r2SCAN meta-GGA run on CaIn2 (P63/mmc), -1.2% biaxial strain in the (0001) plane finished: lattice constant a = 4.844 Å, lattice constant c = 7.856 Å, density = 5.611 g/cm³, mean distance to the nearest neighbour = 3.006 Å, shortest distance from Ca to its first shell of neighbours = 3.209 Å, longest distance from Ca to its first shell of neighbours = 3.928 Å; vs experiment: unstrained CaIn2 (CaIn2 type, P63/mmc): a = 4.895, c = 7.75 Å
DFT (PBEsol) run on PdNi3Sn2Si2 (#6) finished: lattice constant a = 5.271 Å, lattice constant b = 3.628 Å, lattice constant c = 6.294 Å, density = 7.949 g/cm³, mean distance to the nearest neighbour = 2.361 Å, β of the conventional cell = 90.33 °
DFT (PBEsol) run on C54 TiSi2 (Fddd), at 12 GPa finished: lattice constant a = 4.651 Å, lattice constant b = 7.964 Å, lattice constant c = 8.344 Å, density = 4.472 g/cm³, mean distance to the nearest neighbour = 2.474 Å, shortest distance from Si to its first shell of neighbours = 2.468 Å; vs experiment: TiSi2 (Fddd): a = 4.8, b = 8.27, c = 8.55 Å (quoted from Rosenkranz and Frommeyer, on the paper's own axes); TiSi2 (Fddd) at ambient pressure: density = 4.12 g/cm³ (X-ray density)
rVV10 run on SnCuO2 (#99) finished: lattice constant a = 3.865 Å, lattice constant c = 4.325 Å, density = 5.506 g/cm³, mean distance to the nearest neighbour = 2.046 Å